Calculated properties

When HgZn₂O₃ [Fdd2] is calculated with GW (G0W0 from HSE06), the calculated smallest valence-to-conduction band separation at the same k-point is 1.60 eV. When YCuO₃ [Pbcm] is calculated with GW (G0W0 from r2SCAN), the calculated smallest valence-to-conduction band separation at the same k-point is 2.57 eV, the calculated fundamental gap including spin–orbit effects is 2.30 eV and the calculated spin-orbit-corrected direct band-gap energy is 2.56 eV. We ran GW (G0W0 from r2SCAN) on LaCuO₂ [P6₃/mmc] and found that its calculated smallest valence-to-conduction band separation at the same k-point is 4.26 eV, its calculated fundamental gap including spin–orbit effects is 4.15 eV and its calculated spin-orbit-corrected direct band-gap energy is 4.23 eV. We ran GW (G0W0 from r2SCAN) on CuGaSeS [Cc] and found that its calculated smallest valence-to-conduction band separation at the same k-point is 1.74 eV, its calculated fundamental gap including spin–orbit effects is 1.74 eV and its calculated spin-orbit-corrected direct band-gap energy is 1.74 eV. In the lab, CuGaSeS (I-42d) shows an optical gap of 1.92 eV (temperature not clearly stated, probably 77 K, absorption) and an optical gap of 1.92 eV (absorption). We ran G0W0 from r2SCAN on LiCu₃TiS₄ [P4̄3m] (at the r2SCAN geometry) and found that its calculated smallest valence-to-conduction band separation at the same k-point is 3.06 eV. We ran GW (G0W0 from r2SCAN) on Ag₂ZnGeSe₄ [I4̄] and found that its calculated smallest valence-to-conduction band separation at the same k-point is 1.46 eV, its calculated fundamental gap including spin–orbit effects is 1.43 eV and its calculated spin-orbit-corrected direct band-gap energy is 1.43 eV. When Cu2CdSiS4 [Pmn21] (on the r2SCAN structure) is calculated with G0W0 from r2SCAN, the calculated smallest valence-to-conduction band separation at the same k-point is 2.35 eV. Experiment gives it a band gap of 2.45 eV (orthorhombic). We ran GW (G0W0 from HSE06) on Cu₂HgSiTe₂Se₂ [C2] and found that its calculated smallest valence-to-conduction band separation at the same k-point is 1.04 eV, its calculated fundamental gap including spin–orbit effects is 0.98 eV and its calculated spin-orbit-corrected direct band-gap energy is 0.98 eV. When Rb₂Cu₂TiS₄ [P4₂/mcm] (at the r2SCAN geometry) is calculated with G0W0 from PBE, the calculated smallest valence-to-conduction band separation at the same k-point is 3.31 eV. When CuInMo₂O₈ [C2/c] is calculated with GW (G0W0 from r2SCAN), the calculated smallest valence-to-conduction band separation at the same k-point is 0.80 eV, the quasiparticle renormalization factor Z at the VBM is 0.56, the quasiparticle weight at the conduction band minimum is 0.67, the calculated fundamental gap including spin–orbit effects is 0.69 eV and the calculated spin-orbit-corrected direct band-gap energy is 0.79 eV. When monazite-type lead chromate (at the r2SCAN geometry) is calculated with evGW0, the calculated smallest valence-to-conduction band separation at the same k-point is 3.75 eV. As measured, PbCrO4 (P21/c) has a band gap of 2.3 eV (monazite, monoclinic P21/n, optical absorption). When Cd₂Sn₂SbAs₃ [C2] is calculated with GW (G0W0 from HSE06), the calculated smallest valence-to-conduction band separation at the same k-point is 0.22 eV. We ran G0W0 from r2SCAN on monazite-type strontium chromate (at the r2SCAN geometry) and found that its calculated smallest valence-to-conduction band separation at the same k-point is 5.10 eV. We ran GW (G0W0 from r2SCAN) on lisiguangite (BiCuPtS₃) and found that its calculated smallest valence-to-conduction band separation at the same k-point is 1.08 eV, its calculated fundamental gap including spin–orbit effects is 0.83 eV and its calculated spin-orbit-corrected direct band-gap energy is 0.85 eV. When Ag₂CdO₄ [I4₁/a] is calculated with GW (G0W0 from r2SCAN), the calculated smallest valence-to-conduction band separation at the same k-point is 1.74 eV, the quasiparticle renormalization factor Z at the VBM is 0.68, the quasiparticle weight at the conduction band minimum is 0.72, the calculated fundamental gap including spin–orbit effects is 1.72 eV and the calculated spin-orbit-corrected direct band-gap energy is 1.74 eV. We ran revTPSS on orthorhombic antimony(III) selenide [Pnma] and found that its calculated smallest valence-to-conduction band separation at the same k-point is 0.99 eV. Measurements on it find a smallest direct gap of 1.17 eV (orthorhombic, 298 K). When Cu2MgSiSe4 [I-42m] is calculated with GW (G0W0 from r2SCAN), the calculated smallest valence-to-conduction band separation at the same k-point is 2.14 eV, the calculated fundamental gap including spin–orbit effects is 2.11 eV and the calculated spin-orbit-corrected direct band-gap energy is 2.11 eV. We ran GW (G0W0 from r2SCAN) on Ag₂ZnGeTe₄ [I4̄] and found that its calculated smallest valence-to-conduction band separation at the same k-point is 0.98 eV, its calculated fundamental gap including spin–orbit effects is 0.81 eV and its calculated spin-orbit-corrected direct band-gap energy is 0.81 eV. We ran GW (G0W0 from r2SCAN) on Cu₂In₂TeS₃ [C2] and found that its calculated smallest valence-to-conduction band separation at the same k-point is 0.90 eV, its calculated fundamental gap including spin–orbit effects is 0.89 eV and its calculated spin-orbit-corrected direct band-gap energy is 0.89 eV. When NaBa₂Cu₃S₅ [C2/m] (at the r2SCAN geometry) is calculated with G0W0 from r2SCAN, plus r2SCAN's shift by spin-orbit coupling, the calculated smallest valence-to-conduction band separation at the same k-point is 2.49 eV. When CuAu-ordered copper indium sulfide is calculated with GW (G0W0 from r2SCAN), the calculated smallest valence-to-conduction band separation at the same k-point is 0.94 eV, the calculated fundamental gap including spin–orbit effects is 0.91 eV and the calculated spin-orbit-corrected direct band-gap energy is 0.91 eV. In experiments on CuInS2 (chalcopyrite, I-42d), the band gap is 1.55 eV (single crystal, optical absorption) and the band gap is 1.53 eV (single crystal, 300 K, spectroscopic ellipsometry). We ran G0W0 from HSE06 on cobalt triantimonide skutterudite (at the r2SCAN geometry) and found that its calculated smallest valence-to-conduction band separation at the same k-point is 0.74 eV. In experiments on it, the band gap is 0.04 eV (skutterudite, single crystal, Shubnikov-de Haas). When cubic cesium silver indium chloride (structure relaxed with r2SCAN+rVV10) is calculated with evGW0, the calculated smallest valence-to-conduction band separation at the same k-point is 3.68 eV. We ran GW (G0W0 from HSE06) on SrAgAs [P6₃/mmc] and found that its calculated smallest valence-to-conduction band separation at the same k-point is 0.47 eV, its calculated fundamental gap including spin–orbit effects is 0.42 eV and its calculated spin-orbit-corrected direct band-gap energy is 0.42 eV. We ran GW (G0W0 from HSE06) on AgCuHgGeSe₄ [I4̄] and found that its calculated smallest valence-to-conduction band separation at the same k-point is 0.58 eV. We ran GW (G0W0 from r2SCAN) on CuAlSeS [Cc] and found that its calculated smallest valence-to-conduction band separation at the same k-point is 2.87 eV, its calculated fundamental gap including spin–orbit effects is 2.86 eV and its calculated spin-orbit-corrected direct band-gap energy is 2.86 eV. When TmNiBi [F-43m] is calculated with GW (G0W0 from HSE06) (remark: 4f levels left out), the calculated smallest valence-to-conduction band separation at the same k-point is 0.89 eV, the calculated fundamental gap including spin–orbit effects is 0.43 eV and the calculated spin-orbit-corrected direct band-gap energy is 0.87 eV. When disilver trioxide (Ag₂O₃) [Fdd2] is calculated with GW (G0W0 from r2SCAN), the calculated smallest valence-to-conduction band separation at the same k-point is 1.24 eV, the calculated fundamental gap including spin–orbit effects is 1.17 eV and the calculated spin-orbit-corrected direct band-gap energy is 1.23 eV. When Ca2AuSb [Fm-3m] is calculated with GW (G0W0 from r2SCAN), the calculated smallest valence-to-conduction band separation at the same k-point is 0.57 eV, the calculated fundamental gap including spin–orbit effects is 0.18 eV and the calculated spin-orbit-corrected direct band-gap energy is 0.18 eV. We ran r2SCAN+rVV10 on TlAgUSe₃ [Cmcm] and found that its calculated smallest valence-to-conduction band separation at the same k-point is 0.68 eV. When copper(I) azide (CuN₃) [I4₁/a] (at the r2SCAN geometry) is calculated with G0W0 from r2SCAN, plus r2SCAN's shift by spin-orbit coupling, the calculated smallest valence-to-conduction band separation at the same k-point is 2.78 eV. Measurements on it find a band gap of 4.17 eV. When TbBr [R-3m] is calculated with HSE (remark: 4f levels left out), the calculated smallest valence-to-conduction band separation at the same k-point is 1.19 eV.